First-principles data

At the DFT-HSE06 level, Sr6SiGeO2 (space group P4/mmm) shows a bulk modulus of 51 GPa.
According to DFT-r2SCAN, strontium thioaluminate (SrAl2S4) (space group I422) has a volume of 23.6 Å³/atom.
At the DFT-HSE06 level, MnZrO4 (space group P2_1/c) shows a calculated smallest direct gap of 2.358 eV and a largest spin moment on one atom of 2.943 μB.
According to TM, Y3GeC (space group Pm-3m) has a density of states within about 0.2 eV of the Fermi level of 0.438 states/eV per atom.
According to WC, In4CoPd (space group P4/mmm) (remark: doubtful: it includes the strain energy of another functional's geometry) has an energy of formation of -0.11 eV/atom.
According to DFT-PBEsol, In2Li4YCe (space group P4/mmm) (on the lattice of CeYAg4In2) (remark: doubtful) has a density of states within about 0.2 eV of the Fermi level of 1.354 states/eV per atom and a largest spin moment on one atom of 0.871 μB.
According to DFT (LDA), IrTeF (space group P3m1) (remark: doubtful: it relaxed to a cell whose proportions differ from the given one's by over 8%) has an energy of formation of -0.66 eV/atom.
At the DFT-r2SCAN level, GeP2O6F2 (space group P-3) shows a hole mass (harmonic mean over directions) of 3.016 m_e.
According to r²SCAN+D3(BJ), C12H8Br2AuN4 (space group P-1) (at 5 GPa) (remark: doubtful: the average over energy may be far from the value at the Fermi level itself, and can even change the other way) has a density of states within about 0.4 eV of the Fermi level of 0.104 states/eV per atom.
According to PET-OMat-S (machine-learned potential), Pd5TaSi (space group P4/mmm) has a shear modulus (Hill average) of 60.24 GPa, a Young's modulus (Hill average) of 162.3 GPa, an elastic constant C11 of 229.9 GPa, an elastic constant C12 of 152.5 GPa, an elastic constant C13 of 143.5 GPa and an elastic constant C33 of 259.2 GPa.
At the DFT-PBEsol level, NbNO5 (space group P4/nmm) shows a bulk modulus of 154 GPa.
According to r²SCAN+rVV10, calcium manganite (CaMnO3) (space group Pm-3m) (remark: not the ground state) has a volume of 10.3 Å³/atom.
According to DFT-PBEsol, AuNi (space group R-3m) (on the lattice of PdAu) has a density of states within about 0.2 eV of the Fermi level of 1.482 states/eV per atom, a mean Fermi velocity of 2.666 10⁵ m/s, a spin polarisation near the Fermi level of -72.57 % and a largest spin moment on one atom of 0.595 μB.
At the PBEsol+D3(BJ) level, Zn5Ag (space group P4/mmm) (remark: doubtful: it includes the strain energy of another functional's geometry) shows an energy relative to the P-62m structure of 56.43 meV/atom.
At the OFR2 level, Hf3S5Te (space group P3m1) (+3% shear strain between [11-20] and [0001]) shows a calculated band gap of 0.00 eV.
At the PBEsol+D3(BJ) level, SnClF3 (space group Cmcm) (at 4 GPa) (remark: without LO-TO splitting) shows a top optical phonon of 656 cm-1.
According to DFT-r2SCAN, Pt3Ni3Mg2 (space group Pmmm) has a net moment of 0.32 μB/atom.
At the SevenNet-0 (machine-learned potential) level, Re4TaTi (space group F-43m) shows a longitudinal speed of sound in a polycrystal of 4.677 km/s, a transverse speed of sound in a polycrystal of 1.651 km/s and an elastic Debye temperature of 219.3 K.
At the PET-OMat-S (machine-learned potential) level, Ni2Mn (space group C2/m) shows an energy of formation of -0.03 eV/atom.
According to PET-OMAD-S (machine-learned potential), HfIn2C (space group P6_3/mmc) (remark: doubtful: it relaxed to a cell whose proportions differ from the given one's by over 8%) has a bulk modulus of 99 GPa.
At the DFT-r2SCAN level, Mn3CrMo2 (space group R-3m) shows a density of states within about 0.2 eV of the Fermi level of 1.353 states/eV per atom, a shear modulus (Hill average) of 95.53 GPa, a Young's modulus (Hill average) of 258.7 GPa, an elastic constant C11 of 426.3 GPa, an elastic constant C12 of 236.0 GPa and an elastic constant C13 of 219.0 GPa.
At the DFT-r2SCAN level, Sc4CSeS2 (space group Imma) (Imma order with 46% unlike pairs) shows a density of 4.039 g/cm³, a mean distance to the nearest neighbour of 2.463 Å, a lattice constant a of 7.203 Å, a lattice constant b of 7.375 Å and a lattice constant c of 10.37 Å.
When C4H21NO6 (P21/m) at ambient pressure is measured, the volume is 8.33 Å³/atom (150 K, diffraction). At the CHGNet 0.3.0+D3(BJ) (machine-learned potential) level, C4H21NO6 (space group P2_1/m) (at 0.5 GPa) shows a volume of 7.5 Å³/atom.
At the DFT-PBEsol level, Ag2GeS2Te (space group Cmc21) shows a volume of 24.3 Å³/atom.
According to SevenNet-0 (machine-learned potential), CrMn4Si3 (space group I4/mcm) has an elastic constant C44 of 32.78 GPa, a Poisson's ratio (Hill average) of 0.372, a longitudinal speed of sound in a polycrystal of 5.876 km/s, a transverse speed of sound in a polycrystal of 2.656 km/s and an elastic Debye temperature of 391.4 K.
At the DFT-r2SCAN level, Cu6SrAs2 (space group P4/mmm) shows a lattice constant a of 4.117 Å, a lattice constant c of 8.520 Å, a density of 7.115 g/cm³ and a mean distance to the nearest neighbour of 2.530 Å.
At the SevenNet-l3i5 (machine-learned potential) level, FePtPdNi (space group I-4m2) shows an elastic constant C44 of 101.8 GPa, a Poisson's ratio (Hill average) of 0.334, a longitudinal speed of sound in a polycrystal of 4.735 km/s, a transverse speed of sound in a polycrystal of 2.364 km/s and an elastic Debye temperature of 332.3 K.
According to r²SCAN+rVV10, CSe2 (space group P-3m1) has an energy of formation of 1.44 eV/atom.
At the PET-OMat-S (machine-learned potential) level, MnNi6Hg (space group P-6m2) shows a lowest optical phonon at the zone centre (negative if imaginary) of 83.15 cm⁻¹.
According to DFT-PBEsol, GeSi2 (space group P-3m1) (-1.2% biaxial strain in the (0001) plane) has an energy relative to the unstrained cell of 4.146 meV/atom and a mean in-plane stress, positive in tension of -2.632 GPa.
When unstrained Bi2Te3 (tetradymite, R-3m) is measured, the electron mass is 0.58 m_e (density-of-states). According to r²SCAN+D3(BJ), bismuth telluride (Bi2Te3) (space group P-3m1) (+1% biaxial strain in the (0001) plane) has a mean electron mass of 0.13 m_e.
At the WC level, In2CoIr (space group P4/mmm) shows a net moment of 0.14 μB/atom.